{"compound": "C-type AlP3O9", "space_group": "Cc", "method": "r2SCAN", "mean atomic volume [Å³/atom]": 11.5, "measured": "volume 11.39 Å³/atom (diffraction)"}
{"compound": "trigonal Mg3C4H4I6", "space_group": "P-3", "method": "r2SCAN", "ΔHf [eV/atom]": -0.69}
{"compound": "Ti5B2C3", "space_group": "Cmmm", "method": "r2SCAN", "theoretical density [g cm⁻³]": 4.71, "decomposition energy ΔEd (compound minus competing phases) [meV atom⁻¹]": 39, "cohesive energy per atom [eV/atom]": 6.82, "density of states at the Fermi level [per eV per atom]": 0.32}
{"compound": "orthorhombic Ti4ZnN2", "space_group": "Cmcm", "system": "(023) surface plane", "method": "r2SCAN", "E_vac − EF [eV]": 3.63}
{"compound": "tetragonal Nb2Re", "space_group": "I4/mmm", "system": "(102) surface plane", "method": "r2SCAN", "surface energy per unit area [J m⁻²]": 3.06}
{"compound": "rhombohedral Y2RuIr3", "space_group": "R-3m", "system": "(01-15) surface plane", "method": "r2SCAN", "E_vac − EF [eV]": 3.84}
{"compound": "hexagonal CsLa2PS2", "space_group": "P6_3/mmc", "method": "HSE06", "calculated smallest direct gap [eV]": 2.05, "calculated band gap including spin-orbit coupling [eV]": 1.69}
{"compound": "Nb4CuC2", "space_group": "P63/mmc", "method": "r2SCAN", "mean atomic volume [Å³/atom]": 14.0}